Within r2SCAN, Y2Ni3CuGa4 in P-4m2 is found to have a ΔHf of -0.57 eV atom⁻¹.
Within r2SCAN, V₃SnAg₂S₆ in P6̄2m, no. 189 is found to have a ΔHf of -0.77 eV atom⁻¹.
Within r2SCAN+rVV10, Ba2ScPuS6 in P21/c is found to have a ΔHf of -2.08 eV atom⁻¹.
PdSnB₂O₆ in P1̄, no. 2 was studied in r2SCAN, where its ΔHf equals -1.87 eV atom⁻¹.
Within r2SCAN, K₂GeO₂ in P1̄, no. 2 is found to have a ΔHf of -1.59 eV atom⁻¹.
Within r2SCAN, Zr₃O in P6₃22, no. 182 is found to have a ΔHf of -1.51 eV atom⁻¹.
Within r2SCAN+rVV10, trirubidium arsenide in P6₃/mmc, no. 194 is found to have a ΔHf of -0.42 eV atom⁻¹.
InPdRuSc in F4̄3m, no. 216 was studied in r2SCAN, where its ΔHf equals -0.65 eV atom⁻¹.
Within r2SCAN+rVV10, ThInLiBr₆ in P3̄1c, no. 163 is found to have a ΔHf of -1.61 eV atom⁻¹.
MgSe₂ in P6₃/mmc, no. 194 was studied in r2SCAN+rVV10, where its ΔHf equals -0.87 eV atom⁻¹.
Sn₃Cu₂ in P6₃/mmc, no. 194 was studied in r2SCAN, where its ΔHf equals 0.07 eV atom⁻¹.
MnCaO₂ in Fd3̄m, no. 227 was studied in r2SCAN+U, where its ΔHf equals -2.61 eV atom⁻¹.
Within r2SCAN, ZnPdY in Cmcm, no. 63 is found to have a ΔHf of -0.75 eV atom⁻¹.
Sn4As3Se in Cmmm was studied in r2SCAN+rVV10, where its ΔHf equals -0.16 eV atom⁻¹.
Er₂DySmN₄ in P2/m, no. 10 was studied in r2SCAN, where its ΔHf equals -1.96 eV atom⁻¹.
Within r2SCAN, MgSr₃Ba₄ in P4/mmm, no. 123 is found to have a ΔHf of -0.02 eV atom⁻¹.
GaAuCaSr in Amm2, no. 38 was studied in r2SCAN, where its ΔHf equals -0.61 eV atom⁻¹.
Within r2SCAN, Co₂Y₃Si₃ in Cmcm, no. 63 is found to have a ΔHf of -0.73 eV atom⁻¹.
Within r2SCAN, WUB₄ in Cmmm, no. 65 is found to have a ΔHf of -0.54 eV atom⁻¹.
In experiments on Nb3Cl8 (Nb3Cl8 type, P-3m1), the formation enthalpy is -1610 kJ/mol. Within r2SCAN+rVV10, Nb3Cl8 in R-3m is found to have a ΔHf of -1.66 eV atom⁻¹.
In experiments on CuTi (P4/nmm), the formation enthalpy is -19.2 kJ/mol (powder, high-temperature calorimetry). Within r2SCAN, CuTi in P4mm, no. 99 is found to have a ΔHf of -0.10 eV atom⁻¹.
Within r2SCAN, Pd₂Ir₂La₃Ge₄ in Immm, no. 71 is found to have a ΔHf of -0.98 eV atom⁻¹.
Mn₄MoZr in F4̄3m, no. 216 was studied in r2SCAN, where its ΔHf equals 0.01 eV atom⁻¹.
Within r2SCAN, Rh₃NbTi₄ in P4/mmm, no. 123 is found to have a ΔHf of -0.62 eV atom⁻¹.
Within r2SCAN, RuRhLa₂O₈ in P1̄, no. 2 is found to have a ΔHf of -2.09 eV atom⁻¹.
Within r2SCAN, Ag₂Ba₆O in P2₁/c, no. 14 is found to have a ΔHf of -0.69 eV atom⁻¹.
Al₆NiLa₂Si₄ in R3̄m, no. 166 was studied in r2SCAN, where its ΔHf equals -0.48 eV atom⁻¹.
Within r2SCAN, NaAg2EuF8 in I422 is found to have a ΔHf of -2.51 eV atom⁻¹.
Within r2SCAN+rVV10, C₁₆H₁₆N₂O₄ in P1̄, no. 2 is found to have a ΔHf of -0.27 eV atom⁻¹.
PdNiFe₂ in P4/mmm, no. 123 was studied in r2SCAN, where its ΔHf equals -0.09 eV atom⁻¹.
Zn₂Ca₆O in P2₁/c, no. 14 was studied in r2SCAN, where its ΔHf equals -0.77 eV atom⁻¹.
Within r2SCAN+rVV10, Ag₄BaSb₃ in P4/mmm, no. 123 is found to have a ΔHf of -0.31 eV atom⁻¹.